First-principles data

Q: What does DFT-r2SCAN give for cubic PtCa3Sr (Pm-3m)?
A: The N(E) within ~0.4 eV of E_F is 0.652 states/eV per atom.

Q: What does PET-OMat-S (machine-learned potential) give for AlGa7P4As4 (P-1)?
A: The average volume per atom is 18.4 Å³/atom.

Task: estimate the DFT-PBEsol result for a (110) thin film of ordered Cd0.5Zn0.5S (thickness ≈ 10 Å, indexed as {21-30} in the underlying hexagonal cell).
Answer: ionization energy 5.90 eV

Q: What does optPBE-vdW give for the (100) surface of YPd2Ga (Pnma) (10.9 Å film)?
A: The N(E) within ~0.2 eV of E_F is 0.625 states/eV per atom.

Task: estimate the DFT-HSE06 result for tetragonal Al4Ru5Cr (P4/mmm).
Answer: computed VBM–CBM gap 0.00 eV

Q: What does r²SCAN+rVV10 give for monoclinic ordered GeSe0.25S0.75 (Cm)?
A: The alloy formation enthalpy from the P3m1 parent compounds GeS and GeSe is 4.071 meV per atom.

Q: What does WC give for rhombohedral NiBa2Ge(11-20) surface (R3m) (6.4-Å-thick slab)?
A: The N(E) within ~0.2 eV of E_F is 1.049 states/eV per atom.

Task: estimate the N12 result for In substituting for Ag in Ta8Ag (I4/mmm) (1 in 5) (remark: doubtful: it includes the strain energy of another functional's geometry).
Answer: substitutional energy -0.58 eV

Task: estimate the DFT-PBEsol result for cubic RhSrKH6 (F-43m).
Answer: CBM effective mass 0.59 m0

Q: What does rev-vdW-DF2 give for bismuth on the selenium site (Bi_{Se}) in a sheet of SnSe2 (1 of 24 replaced) (remark: doubtful)?
A: The work function φ is 5.73 eV.

Task: estimate the DFT-r2SCAN result for the (110) surface of Si2CGe (Fmm2) (4.9 Å film).
Answer: mean nearest-neighbour (NN) spacing 1.887 Å, z_max − z_min of the slab's atomic positions 4.944 Å and shortest interatomic distance 1.803 Å

Q: What does DFT-PBEsol give for potassium on the molybdenum site (K_{Mo}) in trigonal MoP (P3m1) (1 of 18 replaced)?
A: The lattice parameter a is 3.238 Å, the c-axis lattice parameter is 3.196 Å, the mean dopant-site bond length (CN = 6) is 2.599 Å and the change in average atomic volume is 2.679 %.

Task: estimate the DFT-r2SCAN result for neutral aluminum on the indium site (Al_{In}) in orthorhombic Al5In2Sb7 (Imm2) (28-atom supercell, elemental reference states) (remark: doubtful: it includes the strain energy of another functional's geometry).
Answer: formation energy -0.09 eV

Q: What does EV93 give for a 2D form of monoclinic BaSbSe2F (P21/c) (number of layers: 1) (remark: doubtful)?
A: The m_h* (harmonic average over directions) is 0.963 m0.

Task: estimate the HISS result for a (010) film of SrWO4 (about 12 Å thick (on the ordered crystal's own axes), with Se for the outermost O).
Answer: computed VBM–CBM gap 2.41 eV

Q: What does DFT-PBEsol give for a (010) film of Ru2CuAl3 (about 12 Å thick ({110} on the underlying cubic axes), with Co for the outermost Ru)?
A: The work function φ is 4.73 eV.

Q: What does DFT-HSE06 give for K2Ti2O5 (C2/m)?
A: The computed VBM–CBM gap is 5.18 eV.

Q: What does DFT-r2SCAN give for Ca3LaNi8 (R3m)?
A: The N(E) within ~0.4 eV of E_F is 0.748 states/eV per atom.

Task: estimate the DFT-r2SCAN result for tetragonal Ca2SrBaSb2O (I4mm).
Answer: average volume per atom 29.3 Å³/atom

Q: What does DFT-PBEsol give for orthorhombic AlAuTi (Cmcm)?
A: The average volume per atom is 15.9 Å³/atom.

Q: What does HISS give for a 2D form of monoclinic SnZrS4 (P21/m) (number of layers: 1)?
A: The computed VBM–CBM gap is 2.55 eV.

Task: estimate the DFT-r2SCAN result for tetragonal ZnRuBaP(100) surface (P4/nmm) (5.9-Å-thick slab).
Answer: work function φ 3.16 eV

Task: estimate the r²SCAN+D3(BJ) result for the (001) surface of BaSO4 (Pnma) (10.7 Å film).
Answer: γ_surf 0.53 J m-2

Task: estimate the DFT (LDA) result for corundum-type Ti2O3 (R-3c).
Answer: N(E) within ~0.4 eV of E_F 0.588 states/eV per atom

Q: What does MS-PBEl give for monoclinic In2S5 (C2/m) (remark: doubtful)?
A: The m_h* (harmonic average over directions) is 1.327 m0.

Q: What does DFT-PBEsol give for the (11-20) surface of Sc2TeSe (P-6m2) (5.8 Å film)?
A: The N(E) within ~0.2 eV of E_F is 0.792 states/eV per atom.

Q: What does DFT-r2SCAN give for tungsten on the gold site (W_{Au}) in L10 CuAu (P4/mmm) (1 of 16 replaced)?
A: The N(E) within ~0.4 eV of E_F is 0.356 states/eV per atom.

Q: What does DFT-r2SCAN give for a neutral Cr vacancy in LuCr4Al8 (I4/mmm) (26-atom cell, from the pure elements) (remark: doubtful: the cells may be in different spin or electronic states, so their differences needn't come from the stated change)?
A: The formation energy is -0.28 eV.

Task: estimate the vdW-DF3-opt1 result for orthorhombic Cu2SiSe3(010) surface (Imm2) (11.5-Å-thick slab) (remark: doubtful).
Answer: work function φ 4.63 eV

Task: estimate the rVV10 result for phosphorus on the sulfur site (P_{S}) in orthorhombic LuSBr (Pmmn) (1 of 8 replaced).
Answer: substitutional energy 3.29 eV

Task: estimate the rVV10 result for rhombohedral SnPdSe2(11-20) surface (R-3m) (3.9-Å-thick slab).
Answer: N(E) within ~0.2 eV of E_F 0.482 states/eV per atom

Q: What does vdW-DF-cx give for the (100) surface of HfCuGe2 (P4/nmm) (9.4 Å film)?
A: The computed VBM–CBM gap is 0.00 eV.
In the lab, bulk HfCuGe2 (P4/nmm) shows a band gap of 0 eV (a metal, no gap).